## La4Y2O9 (C2/m), +3% biaxial strain in the (001) plane
DFT-PBE results
lattice parameter along the a axis: 14.31 Å
unit-cell edge length b: 3.978 Å
lattice parameter c: 8.735 Å
density: 6.059 g/cm^3
average nearest-neighbor distance ⟨d_NN⟩: 2.314 Å
minimum first-shell coordination distance d_min of La: 2.350 Å

## hexagonal V₆As₅P (P-62m), at 6 GPa
DFT (r2SCAN) results
calculated bandgap: 0.00 eV

## Ta2Nb2VMoN6 (P-6)
DFT (r2SCAN) results
formation energy per atom: -1.13 eV per atom

## CuAu-ordered Ga2SbAs (P-4m2), +1.6% biaxial strain in the (110) plane, other dimensions held
MACE-MPA-0 (machine-learned potential) results
remark: without LO-TO splitting
highest-frequency Γ mode without LO–TO splitting: 217 cm^-1

## tetragonal Ge₅SiN₈ (I-4), -2.4% biaxial strain in the (001) plane
DFT (LDA) results
m_e*: 0.29 m_e

## cubic perovskite yttrium monoaluminate
WC results
calculated bandgap: 2.79 eV

## trigonal SnSSe (P-3m1)
PBE0@PBE results
calculated bandgap: 2.07 eV
experimental value: SnSSe (alloy, P-3m1): band gap = 1.59 eV (nanostructure, diffuse reflectance)

## cubic LiAuCuTl (F-43m), on the lattice of LiAuCuAl
vdW-DF-C09 results
DOS within ~0.2 eV of E_F: 0.227 states/eV per atom
average electron speed at the Fermi level: 13.33 10⁵ m/s